First-principles data

DFT-PBEsol gives the (010) face of InAlO₃ [Cc] (9.1 Å slab) (remark: doubtful: the cells may differ in a second way, such as a distortion that only some of them made, so their differences needn't come from the stated change) a valence band maximum below the vacuum level of 6.69 eV.

hybrid DFT (HSE06) gives the (010) face of PdSeS [P2₁/c] (11.4 Å slab) a computed smallest direct gap of 0.833 eV. Experiment gives bulk PdSeS (alloy, Pbca) a band gap of 0.65 eV.